Simulation summary

Within DFT-r2SCAN, Hf2Te in No. 194 is found to have a volume of 23.5 Å³/atom.
BiGaS3 in No. 40 was studied in r2SCAN+rVV10, where its volume equals 25.6 Å³/atom.
Within DFT-HSE06, Bi4Si5CO18 in Pm is found to have a volume of 13.5 Å³/atom.
Within DFT-r2SCAN, CuN9ScTi9 in No. 2 is found to have a volume of 10.1 Å³/atom.
Within DFT-HSE06, aragonite-type BaCO3 is found to have a volume of 15.4 Å³/atom. When it is measured, the volume is 15.19 Å³/atom (diffraction).
Within DFT-r2SCAN, Al5V in No. 182 is found to have a volume of 15.1 Å³/atom.
Ag2S3SnTeZn in No. 8 was studied in r2SCAN+rVV10, where its volume equals 24.4 Å³/atom.
Within HSE06+D3, CdIn2GeSb4 in I-42m is found to have a volume of 31.7 Å³/atom.